Q: What does PBE+D3(BJ) give for PtSe2 (P-3m1) (on the lattice of HfSe2)?
A: The average nearest-neighbor distance is 2.522 Å and the average distance from the Pt site to its 6 nearest neighbors is 2.522 Å.

Q: What does DFT-LDA give for a sheet of Cu2Sb2Se5 (+2% biaxial strain in its plane)?
A: The calculated VBM–CBM gap is 0.00 eV.

Task: estimate the r2SCAN meta-GGA result for the Pd-Pt-Ni compound PdPtNi₆ (Pmm2, No. 25).
Answer: density of states within about 0.2 eV of the Fermi energy 1.352 states/eV per atom, electron spin polarization in an energy window around EF -79.25 % and largest single-site spin moment (m_max) 0.891 μB

Task: estimate the DFT (PBEsol) result for the lead ruthenium niobium oxide Pb₂RuNbO₆ (P4/mmm, No. 123).
Answer: density of states within about 0.2 eV of the Fermi energy 0.329 states/eV per atom, electron spin polarization in an energy window around EF -32.88 % and largest single-site spin moment (m_max) 0.726 μB

Q: What does DFT (PBE) give for Ta₂PbSiGe₄ (P4̄2m, No. 111) (-1% (001) biaxial strain)?
A: The atomic volume is 26.6 Å^3/atom.

Q: What does rev-vdW-DF2 give for the zirconium molybdenum telluride ZrMoTe₄ (P6̄m2, No. 187)?
A: The density of states within about 0.2 eV of the Fermi energy is 0.346 states/eV per atom.

Q: What does PBE+D3(BJ) give for HfVSe4 (P2/m)?
A: The atomic volume is 21.4 Å^3/atom.

Q: What does r2SCAN meta-GGA give for the molybdenum nitride Mo₄N₃ (I4/mmm, No. 139) (at 4 GPa)?
A: The atomic volume is 10.9 Å^3/atom.

In the lab, Sn (Fd-3m) shows a C11 of 69 GPa (cubic, single crystal), a C12 of 29.3 GPa (inelastic neutron scattering) and a C44 of 36.2 GPa (gray tin). In the lab, Sn (I41/amd) shows a shear modulus of 19 GPa (single crystal) and a Young's modulus of 55 GPa (polycrystal, rolled). In the lab, Sn (beta (white tin), I41/amd) shows a Poisson's ratio of 0.33.
Q: What does MACE-MPA-0 (machine-learned potential) give for alpha-Sn (Fd3̄m, No. 227)?
A: The Voigt–Reuss–Hill shear modulus is 10.71 GPa, the polycrystalline Young's modulus (Hill) is 29.25 GPa, the C11 is 48.08 GPa, the C12 is 30.24 GPa, the C44 is 12.10 GPa and the Poisson's ratio (Hill) is 0.365.

Task: estimate the r2SCAN+rVV10 result for the vanadium molybdenum oxide V₃MoO₆ (R3, No. 146) (remark: doubtful).
Answer: density of states within about 0.2 eV of the Fermi energy 0.410 states/eV per atom, electron spin polarization in an energy window around EF 86.00 % and largest single-site spin moment (m_max) 1.626 μB

Q: What does mBJ give for InAl₃P₂As₂ (Pmm2, No. 25) (ε_biax = +3% in the (010) plane, all other strains zero)?
A: The calculated minimum direct energy gap is 2.044 eV.

Task: estimate the DFT (PBE) result for rutile (TiO₂).
Answer: energy relative to the C2/m phase 37.92 meV/atom